1. La3Te4 in I-43d: DFT-PBEsol volume per atom 30.9 Å3/atom; vs measured: volume 31.88 Å³/atom (diffraction)
2. In2SSe2 in P-3m1: r²SCAN+D3(BJ) volume per atom 24.8 Å3/atom
3. lead orthogermanate in I4/mmm: MS0 calculated VBM–CBM gap 1.67 eV
4. LaPdMnGe2 (lanthanum palladium manganese germanide) in I-4m2, all spins aligned parallel: MS-PBEl electronic density of states near the Fermi level (within about 0.4 eV) 0.395 states/eV per atom, DOS spin polarization near EF 4.44 %, largest single-site spin moment (m_max) 3.731 μ_B
5. As4Se2S3 in C2/c, -2.4% axial strain in the [100] direction: revPBE0 calculated VBM–CBM gap 1.99 eV
6. Y2Co2In in P4/mbm: DFT (LDA) (remark: doubtful) magnetization M 0.05 μB per atom
7. RhSi4O10 in P4/ncc: r²SCAN+D3(BJ) magnetization M 0.20 μB per atom
8. ZnCrF6 (zinc chromium fluoride) in R-3: DFT-PBEsol largest single-site spin moment (m_max) 1.917 μ_B
9. SiSn in I-4m2: DFT-PBEsol volume per atom 21.0 Å3/atom
10. Na2LaYSe4 (sodium lanthanum yttrium selenide) in P2/m: DFT-HSE06 volume per atom 27.1 Å3/atom
11. Ga5Sb3N7As in P3m1: r²SCAN+rVV10 volume per atom 15.8 Å3/atom
12. Na2SiMoN4 in I-4, +4.5% (001) biaxial strain, out-of-plane dimension fixed: vdW-DF-C09 ΔE vs. the undeformed cell 28.56 meV per atom, mean in-plane stress σ∥ (positive = tensile) 6.670 GPa